{"compound": "Sn3ZnO4", "space_group": "Pmm2", "system": "sheet, 2 layers", "method": "HSE06@PBE", "calculated lowest direct bandgap [eV]": 2.278}
{"compound": "zinc selenide", "system": "(110) thin film, about 12 Å thick", "method": "HSE06@PBE", "calculated lowest direct bandgap [eV]": 2.740}
{"compound": "Ga2TeSe", "space_group": "P-3m1", "system": "sheet, 2 layers", "expt.": "GaTe0.5Se0.5 (alloy, monoclinic, C2/m): band gap = 1.8 eV (nanostructure, photoluminescence)", "method": "PBE+D3(BJ)", "calculated lowest direct bandgap [eV]": 1.062}
{"compound": "zinc-blende SiGe", "space_group": "#216", "system": "(110) surface, 5.9 Å film, hydrogen-capped", "method": "HSE06@PBE", "calculated lowest direct bandgap [eV]": 2.161}